DFT results

Formula  Space group  Case  experiment  Method  Remark  Result
AlScY<sub>6</sub>N<sub>8</sub>  P2/m  -  -  PBEsol  -  heat of formation -1.7 eV/atom
PtU  Cmcm  (001) plane strained biaxially by +3.6%  -  LDA  -  density of electronic states g(E) within roughly 0.2 eV on either side of the Fermi level 2.572 states/eV per atom; ⟨v<sub>F</sub>⟩ 1.296 10⁵ m/s; spin polarization ratio near the Fermi energy 5.06 %
Au<sub>2</sub>V  Cmcm  (010) plane strained biaxially by +3.6%  -  PBEsol  -  density of electronic states g(E) within roughly 0.4 eV on either side of the Fermi level 0.948 states/eV per atom; largest single-site spin moment (m<sub>max</sub>) 1.983 Bohr magnetons; E<sub>strain</sub> 39.22 meV atom⁻¹; average in-plane normal stress (+ tensile, − compressive) 9.863 GPa
C<sub>8</sub>H<sub>7</sub>BrO<sub>2</sub>  P-1  -  -  r²SCAN+D3(BJ)  doubtful  directionally averaged hole effective mass (harmonic mean) 3.416 m₀
Al  P6/mmm  -  Al (Fm-3m): volume 16.60 Å³/atom (diffraction)  SCAN+rVV10  -  volume per atom 17 Å3/atom
MgCaPH  R-3m  (0001) plane strained biaxially by +1%  -  PET-MAD-S 1.6 (machine-learned potential)  -  E<sub>strain</sub> 1.388 meV atom⁻¹; average in-plane normal stress (+ tensile, − compressive) 1.190 GPa
C2H8FN4O4P  Cc  -  -  DD-r²SCANH  -  calculated bandgap 9.3 eV
ordered Hf<sub>0.25</sub>Ti<sub>0.75</sub>Al<sub>2</sub>  Cm  -  -  PET-OMat-S (machine-learned potential)  -  Hill-averaged shear modulus G<sub>H</sub> 72.76 GPa; E<sub>VRH</sub> 176.9 GPa; polycrystalline Poisson's ratio ν (Hill average) 0.216; polycrystalline longitudinal elastic wave velocity v<sub>l</sub> 6.651 km s⁻¹; polycrystalline shear wave velocity 4.004 km s⁻¹; Debye temperature (elastic) 518.9 K
Al<sub>4</sub>In<sub>2</sub>P<sub>5</sub>Sb  P3m1  (10-10) plane strained biaxially by +1%  -  PET-MAD-S 1.6 (machine-learned potential)  -  E<sub>strain</sub> 2.036 meV atom⁻¹; average in-plane normal stress (+ tensile, − compressive) 1.346 GPa
Hf3SiO  Cmcm  -  -  HSE06  -  volume per atom 16 Å3/atom
Ir<sub>5</sub>Ta<sub>4</sub>P<sub>5</sub>  I-4  -  -  PBEsol  -  volume per atom 18 Å3/atom
Cu<sub>2</sub>GeSSe<sub>2</sub>  Cmc2<sub>1</sub>  sheared by +2.25% between the [100] and [010] axes  -  HSE06  -  calculated bandgap 1.1 eV
RhMo  P4/mmm  (001) plane strained biaxially by -2.4%  -  r2SCAN  -  volume per atom 14 Å3/atom
InSb  R-3m  -  InSb (zincblende, F-43m): bulk modulus 48 GPa (low-temperature limit)  BEEF-vdW  -  bulk modulus B 41 GPa
MoW<sub>2</sub>Ta<sub>3</sub>  Cmmm  (100) plane strained biaxially by +0.5%  -  r2SCAN  -  maximum first-shell W–neighbour separation r<sub>max</sub> 2.812 Å; (100) out-of-plane strain -0.669 %
NiVNb<sub>2</sub>  Ama2  uniaxial strain ∥ [010]: +0.8%  -  HSE06  -  volume per atom 15 Å3/atom